Simulation summary

| formula | space group | system | theory | remark | top zone-centre optical mode [cm-1] | experimental value |
|---|---|---|---|---|---|---|
| orthorhombic ordered In₀.₄Ga₀.₆As₀.₂P₀.₈ | Imm2, no. 44 | - | DFT-PBEsol | without LO-TO splitting | 356 | - |
| trigonal ordered La₃CuSi₀.₅Ge₀.₅Se₇ | P3, no. 143 | -2.4% [11̄00] uniaxial strain | DFT-r2SCAN | without LO-TO splitting | 431 | - |
| Ba2TlSbO6 | I4/m | at 4 GPa | DFT-HSE06 | without LO-TO splitting | 759 | - |
| tetragonal dilithium peroxide | P4₂/mnm, no. 136 | at p = 6 GPa | DFT-r2SCAN | without LO-TO splitting | 885 | LiO (P63/mmc) at ambient pressure: highest zone-centre phonon = 790 cm⁻¹ (powder, Raman) |
| Y3Rh2Ag | P4/mmm | +0.75% biaxial strain in the (001) plane | DFT-r2SCAN | without LO-TO splitting | 193 | - |
| tetragonal platinous sulfide | - | - | BEEF-vdW | without LO-TO splitting | 439 | - |
| Hg7Sn | Fm-3m | - | DFT-PBEsol | without LO-TO splitting | 97 | - |
| monoclinic SnTaNbO₆ | Cm, no. 8 | -0.5% biaxial strain parallel to (001) | DFT-r2SCAN | without LO-TO splitting | 854 | - |
| tetragonal Au₄Cu | I4/mmm, no. 139 | - | PET-OMat-S (machine-learned potential) | without LO-TO splitting | 183 | - |
| rhombohedral Na₃MoO₃F₃ | R3, no. 146 | -4.5% biaxial strain in (0001), no Poisson relaxation | DFT-PBEsol | without LO-TO splitting | 929 | - |
| tetragonal Nb₃VMo₄ | P4/mmm, no. 123 | - | DFT-PBEsol | without LO-TO splitting | 305 | - |
| α-trigermanium tetranitride | - | +2.4% [112̄0] uniaxial strain | DFT-PBEsol | without LO-TO splitting | 870 | unstrained Ge3N4 (Fd-3m): highest zone-centre phonon = 854 cm⁻¹ (polycrystal, Raman) |
| rhombohedral Au₂Ag₃ | R3̄m, no. 166 | - | EAM (force field) | without LO-TO splitting | 156 | - |
| rhombohedral ordered Hg₀.₇₅Zn₀.₂₅Se₀.₅Te₀.₅ | R3m, no. 160 | - | PET-MAD-S 1.6 (machine-learned potential) | without LO-TO splitting | 188 | - |
| monoclinic ordered NiTe₀.₂₅S₀.₇₅ | Pm, no. 6 | +1.5% [100] uniaxial strain | rVV10 | without LO-TO splitting | 334 | - |
| MoCu3 | Pmmn | - | DFT-PBEsol | without LO-TO splitting | 266 | - |
| rock-salt lead monosulfide | - | +0.5% [110] uniaxial strain | DFT-HSE06 | without LO-TO splitting | 38 | unstrained PbS (Fm-3m): highest zone-centre phonon = 65 cm⁻¹ (at 300 K) |
| cubic perovskite caesium magnesium chloride | - | - | DFT-PBEsol | without LO-TO splitting | 250 | - |
| GaAl5PAs5 | P3m1 | - | SevenNet-l3i5 (machine-learned potential) | without LO-TO splitting | 398 | - |
| tetragonal CaTaNO₂ | P4mm, no. 99 | - | DFT-PBEsol | without LO-TO splitting | 774 | - |
| CuCo2Al3 | P4/mmm | - | DFT-HSE06 | without LO-TO splitting | 402 | - |
| hexagonal TiPdAl | P6₃/mmc, no. 194 | +2% biaxial strain parallel to (0001) | DFT-PBEsol | without LO-TO splitting | 284 | - |
| orthorhombic IrInS | Pmn2₁, no. 31 | - | PET-OMat-S (machine-learned potential) | without LO-TO splitting | 367 | - |
| tetragonal Ag₂ZnSiTe₄ | I4̄, no. 82 | - | DFT-PBEsol | without LO-TO splitting | 331 | - |
| tetragonal Ag₅Al | P4/mmm, no. 123 | -1.5% [100] uniaxial strain | PET-OMAD-S (machine-learned potential) | without LO-TO splitting | 250 | - |
| monoclinic Ba₂N₂Br | C2/c, no. 15 | uniaxial strain ∥ [100]: -2.4%, transverse dimensions constant | DFT-PBEsol | without LO-TO splitting | 1318 | - |
| Mg2Cd2HgS5 | Imm2 | - | DFT-PBEsol | without LO-TO splitting | 353 | - |
| rhombohedral Hf₂SbS | R3m, no. 160 | - | MACE-MPA-0 (machine-learned potential) | without LO-TO splitting | 282 | - |
| hexagonal Mg₂HgO₃ | P6̄m2, no. 187 | - | MACE-MPA-0 (machine-learned potential) | without LO-TO splitting | 523 | - |
| trigonal Au₂In₂Sb | P3̄m1, no. 164 | -4.5% [112̄0] uniaxial strain | DFT-PBEsol | without LO-TO splitting | 144 | - |
| tetragonal ScZrSi₂Sb₂ | P4mm, no. 99 | - | DFT-r2SCAN | without LO-TO splitting | 308 | - |
| tetragonal LiBiOSe | P4/nmm, no. 129 | - | MACE-MPA-0+D3(BJ) (machine-learned potential) | without LO-TO splitting | 494 | - |